Simulation summary

According to r2SCAN+U, V<sub>2</sub>Co<sub>2</sub>BaO<sub>8</sub> (space group I4<sub>1</sub>/acd) has a volume of 12.6 Å³ per atom. As measured, it has a volume of 12.55 Å³/atom (298 K, diffraction). At the HSE06 + spin-orbit coupling level, CuTe<sub>2</sub>Br (space group P2<sub>1</sub>/c) shows a undoped carriers of each sign (600 K) of 1e+15 per cm³ and a undoped carriers of each sign (900 K) of 1.3e+17 per cm³. At the HSE06 hybrid DFT level, Sc2Se2S (space group C2/m) shows an electronic permittivity of 7.29, a refractive index of 2.70, a birefringence of 0.108, a reflectance below the gap of 0.211 and an electronic polarisability of 18.7 Å³ per formula unit. At the r2SCAN + spin-orbit coupling level, holes in In8As7P (space group F-43m) (remark: The undoped crystal's own electrons and holes change the coefficient by 10 μV/K or more up to 10¹⁸ per cm³ at 300 K, up to 10¹⁹ at 600 K and up to 10¹⁹ at 900 K, and the second set's often at heavier doping and lower temperature too. Those values, of which some even have their sign reversed, hang on the gap, and on giving electrons and holes the same relaxation time. r2SCAN usually makes a gap too narrow. HSE06 gives these bands a gap of 0.47 eV) shows a highest power factor over relaxation time (300 K) of 8.2 ×10¹⁰ W/(m K² s), a highest power factor over relaxation time (600 K) of 27 ×10¹⁰ W/(m K² s) and a highest power factor over relaxation time (900 K) of 48 ×10¹⁰ W/(m K² s). According to r2SCAN meta-GGA, Bi<sub>2</sub>AlLi<sub>3</sub> (space group Ibam) has a rms displacement along one axis at 0 K (Li) of 0.122 Å, a rms displacement along one axis at 0 K (Al) of 0.059 Å and a rms displacement along one axis at 0 K (Bi) of 0.040 Å. At the r2SCAN+U and HSE06 level, RhCoSr<sub>3</sub>O<sub>6</sub> (space group C2/c) shows a static dielectric constant of 13.0. According to r2SCAN meta-GGA, ZnAl2SiO6 (space group C2/c) has a vibrational free energy (50 K) of 89 meV/atom, a vibrational free energy (100 K) of 88 meV/atom, a vibrational free energy (200 K) of 80 meV/atom, a vibrational free energy (298 K) of 66 meV/atom, a vibrational free energy (600 K) of -8 meV/atom and a vibrational free energy (1000 K) of -157 meV/atom. At the r2SCAN meta-GGA level, TiP<sub>2</sub>S<sub>6</sub> (space group R3) shows a powder d of 25.5 pm/V, a largest d with pump and harmonic polarised alike of 37.0 pm/V and a Miller ratio of 0.094 pm/V. According to r2SCAN + spin-orbit coupling, p-type transport in Pt<sub>2</sub>LaB (space group P6<sub>2</sub>22) (remark: The undoped crystal's own electrons and holes change the coefficient by 10 μV/K or more up to 10²¹ per cm³ at 300 K, up to 10²¹ at 600 K and up to 10²¹ at 900 K, and the second set's often at heavier doping and lower temperature too. Those values, of which some even have their sign reversed, hang on the overlap, and on giving electrons and holes the same relaxation time. r2SCAN can close a real gap. HSE06 gives these bands no gap) has a highest power factor over relaxation time (300 K) of 0.00029 ×10¹⁰ W/(m K² s) and a highest power factor over relaxation time (600 K) of 6.7e-06 ×10¹⁰ W/(m K² s). At the r2SCAN meta-GGA level, FeAsSe (space group P2<sub>1</sub>/c) (at 600 K) shows a lattice thermal conductivity of 12 W/(m K), an isotopically pure lattice thermal conductivity of 12 W/(m K), a lattice thermal conductivity in 100 nm grains of 8.4 W/(m K), a lattice thermal diffusivity of 4.7 mm²/s, an isochoric heat capacity of 2.57 MJ/(m³ K) and a heat capacity weighted anharmonic linewidth percent of frequency of 0.60. At the HSE06 + spin-orbit coupling level, p-type transport in SnCaBa<sub>2</sub>S<sub>4</sub> (space group P2/m) shows a highest power factor over relaxation time (300 K) of 20 ×10¹⁰ W/(m K² s), a highest power factor over relaxation time (600 K) of 42 ×10¹⁰ W/(m K² s) and a highest power factor over relaxation time (900 K) of 49 ×10¹⁰ W/(m K² s). At the r2SCAN+rVV10 level, Al<sub>2</sub>SrTe<sub>4</sub> (space group I422) (at 600 K) shows a median speed (heat carriers along the worst direction) of 1.2 km/s and a median lifetime (heat carriers along the worst direction) of 5.6 ps. According to HSE06 + spin-orbit coupling, electrons in RhSbS (space group P213) has a Seebeck coefficient at 900 K (doping 1e+18 per cm³) of -791 μV/K, a Seebeck coefficient at 900 K (doping 1e+19 per cm³) of -610 μV/K, a Seebeck coefficient at 900 K (doping 1e+20 per cm³) of -412 μV/K and a Seebeck coefficient at 900 K (doping 1e+21 per cm³) of -216 μV/K. At the r2SCAN + spin-orbit coupling level, holes in Li2B2Se5 (space group C2/c) shows a Seebeck coefficient at 300 K (doping 1e+18 per cm³) of 504 μV/K, a Seebeck coefficient at 300 K (doping 1e+19 per cm³) of 309 μV/K, a Seebeck coefficient at 300 K (doping 1e+20 per cm³) of 149 μV/K and a Seebeck coefficient at 300 K (doping 1e+21 per cm³) of 85 μV/K. At the r2SCAN+rVV10 level, Cs2HgO2 (space group I4/mmm) shows a mean phonon frequency (Cs) of 65 cm-1, a mean phonon frequency (Hg) of 84 cm-1 and a mean phonon frequency (O) of 318 cm-1. According to r2SCAN + spin-orbit coupling, p-type transport in K<sub>2</sub>Zn(H<sub>2</sub>P<sub>2</sub>O<sub>7</sub>)<sub>2</sub>·2H<sub>2</sub>O (space group P-1) (remark: The holes are so heavy that they may hop rather than move in bands, which the calculation assumes) has a Seebeck coefficient at 600 K (doping 1e+18 per cm³) of 767 μV/K, a Seebeck coefficient at 600 K (doping 1e+19 per cm³) of 569 μV/K, a Seebeck coefficient at 600 K (doping 1e+20 per cm³) of 370 μV/K and a Seebeck coefficient at 600 K (doping 1e+21 per cm³) of 171 μV/K. According to r2SCAN+rVV10, In<sub>2</sub>BaSe<sub>2</sub>S<sub>2</sub> (space group Cccm) (at 300 K) has a median free path (heat carriers) of 48 nm, a median speed (heat carriers) of 1.7 km/s and a median lifetime (heat carriers) of 26 ps. According to r2SCAN+rVV10, In<sub>4</sub>Ba<sub>5</sub>Te<sub>4</sub>S<sub>7</sub> (space group Imm2) (at 300 K) has a cubic forces at classical thermal displacements percent of harmonic of 20, a four phonon percent of heat carrying phonons scattering of 12 and a tunnelling percent of conductivity of 8. At the r2SCAN+rVV10 and r2SCAN level, orthorhombic Ga<sub>2</sub>Se<sub>3</sub> shows an electron Frohlich coupling of 0.428, an electron polaron binding of 11 meV, an electron polaron mass of 0.17 m_e, a hole Frohlich coupling of 1.05, a hole polaron binding of 29 meV and a hole polaron mass of 1.1 m_e. At the r2SCAN + spin-orbit coupling level, conduction-band electrons in Zn<sub>2</sub>V<sub>3</sub>N (space group P4<sub>1</sub>32) (remark: The undoped crystal's own electrons and holes change the coefficient by 10 μV/K or more up to 10²¹ per cm³ at 300 K, up to 10²¹ at 600 K and up to 10²¹ at 900 K, and the second set's often at heavier doping and lower temperature too. Those values, of which some even have their sign reversed, hang on the overlap, and on giving electrons and holes the same relaxation time. r2SCAN can close a real gap. HSE06 gives these bands no gap) shows a highest power factor over relaxation time (300 K) of 8.6 ×10¹⁰ W/(m K² s), a highest power factor over relaxation time (600 K) of 6.6 ×10¹⁰ W/(m K² s) and a highest power factor over relaxation time (900 K) of 0.97 ×10¹⁰ W/(m K² s). According to PBEsol + spin-orbit coupling, CuHfSiAs (space group P4/nmm) has a phonon-limited resistivity at 300 K of 18.0 μΩ cm. At the r2SCAN meta-GGA level, VP4 (space group C2/c) (at 300 K) shows a lattice thermal conductivity of 26 W/(m K), an isotopically pure lattice thermal conductivity of 26 W/(m K), a lattice thermal conductivity in 100 nm grains of 14 W/(m K), a lattice thermal diffusivity of 13 mm²/s, an isochoric heat capacity of 2.07 MJ/(m³ K) and a heat capacity weighted anharmonic linewidth percent of frequency of 0.40. According to r2SCAN meta-GGA, CoSr<sub>2</sub>LiN<sub>2</sub> (space group P4<sub>2</sub>/mnm) has a volume of 17.7 Å³ per atom. According to r2SCAN meta-GGA, Ti2Se (space group Pnnm) has a rms displacement along one axis at 0 K (Ti) of 0.042 Å and a rms displacement along one axis at 0 K (Se) of 0.036 Å.